{"formula": "Ni2HfY", "sg": "P4/mmm", "case": "lattice parameters set to YHfIr2 values", "xc": "revTPSS", "density of electronic states g(E) within roughly 0.2 eV on either side of the Fermi level [states/eV per atom]": 0.725, "average band velocity magnitude at E_F [10⁵ m/s]": 3.891}
{"formula": "MoAs2", "sg": "Cmc2_1", "case": "3 GPa", "xc": "AM05", "density of electronic states g(E) within roughly 0.2 eV on either side of the Fermi level [states/eV per atom]": 0.198}
{"formula": "GaCr6P", "sg": "Pm-3", "xc": "MS1", "density of electronic states g(E) within roughly 0.2 eV on either side of the Fermi level [states/eV per atom]": 0.632}
{"formula": "RhMo3", "sg": "Pm-3n", "xc": "DFT-LDA", "density of electronic states g(E) within roughly 0.2 eV on either side of the Fermi level [states/eV per atom]": 1.300}
{"formula": "AlNiLa", "sg": "P-6m2", "xc": "DFT (PBEsol)", "density of electronic states g(E) within roughly 0.2 eV on either side of the Fermi level [states/eV per atom]": 0.961, "average band velocity magnitude at E_F [10⁵ m/s]": 3.554}
{"formula": "LiMgLa2Ir2Si4", "sg": "C222", "xc": "HSE06 hybrid DFT", "density of electronic states g(E) within roughly 0.2 eV on either side of the Fermi level [states/eV per atom]": 0.485}
{"formula": "Tl2CaAs2", "sg": "P6_3/mmc", "xc": "DFT-LDA", "density of electronic states g(E) within roughly 0.2 eV on either side of the Fermi level [states/eV per atom]": 0.075}
{"formula": "hcp Cu", "sg": "P6_3/mmc", "measured": "Cu (Fm-3m): Young's modulus 120 GPa (hard drawn), Poisson's ratio 0.33 (polycrystal, cast); Cu (fcc, Fm-3m): shear modulus 46.4 GPa", "xc": "BEEF-vdW", "density of electronic states g(E) within roughly 0.2 eV on either side of the Fermi level [states/eV per atom]": 0.328, "average band velocity magnitude at E_F [10⁵ m/s]": 9.891, "G_Hill [GPa]": 46.28, "Young's modulus E in the Hill approximation [GPa]": 123.1, "E − E_fcc [meV per atom]": 4.20, "Poisson's ratio from the Hill-averaged bulk and shear moduli": 0.330}
{"formula": "Sn4GeSi3", "sg": "P3m1", "xc": "vdW-DF3-opt1", "density of electronic states g(E) within roughly 0.2 eV on either side of the Fermi level [states/eV per atom]": 0.265}
{"formula": "Ag2CaLi2P2", "sg": "R-3m", "case": "-2.4% biaxial strain in (10-10), no Poisson relaxation", "xc": "DFT (PBEsol)", "density of electronic states g(E) within roughly 0.2 eV on either side of the Fermi level [states/eV per atom]": 0.134, "strain energy E_s [meV per atom]": 9.710, "average in-plane stress (σ_xx + σ_yy)/2 (tensile > 0) [GPa]": -3.883}
{"formula": "Ni5PtFeMn", "sg": "Amm2", "case": "lattice parameters set to MnFeCoNi5 values", "xc": "r2SCAN+rVV10", "density of electronic states g(E) within roughly 0.2 eV on either side of the Fermi level [states/eV per atom]": 0.434, "spin polarization near the Fermi level [%]": -37.26, "maximum local spin moment [μB]": 3.587}
{"formula": "Ta2Co4Si3Ge", "sg": "Amm2", "case": "lattice parameters set to Co4V2Si3Ge values", "xc": "HSE06 hybrid DFT", "density of electronic states g(E) within roughly 0.2 eV on either side of the Fermi level [states/eV per atom]": 0.330}
{"formula": "Ag4Pd2Ti", "sg": "C2/m", "xc": "DFT-LDA", "density of electronic states g(E) within roughly 0.2 eV on either side of the Fermi level [states/eV per atom]": 0.483}
{"formula": "Mo2Ti2Nb3", "sg": "R-3m", "case": "lattice parameters set to Nb3W2Mo2 values", "xc": "r2SCAN meta-GGA", "density of electronic states g(E) within roughly 0.2 eV on either side of the Fermi level [states/eV per atom]": 1.087}
{"formula": "L12 Pt3Fe", "sg": "Pm-3m", "case": "-0.8% axial strain in the [111] direction", "measured": "unstrained Pt3Fe (Pm-3m): ordered moment 3.3 μB (for Fe, neutron diffraction)", "xc": "r2SCAN meta-GGA", "remark": "not the ground state", "density of electronic states g(E) within roughly 0.2 eV on either side of the Fermi level [states/eV per atom]": 0.754, "average band velocity magnitude at E_F [10⁵ m/s]": 4.183, "spin polarization near the Fermi level [%]": -26.23, "maximum local spin moment [μB]": 3.507, "strain energy E_s [meV per atom]": 0.917, "uniaxial stress (+ tensile, − compressive) [GPa]": -2.438}
{"formula": "Ba2Cu3Se2Te2", "sg": "I4/mmm", "xc": "HSE06 hybrid DFT", "density of electronic states g(E) within roughly 0.2 eV on either side of the Fermi level [states/eV per atom]": 0.102}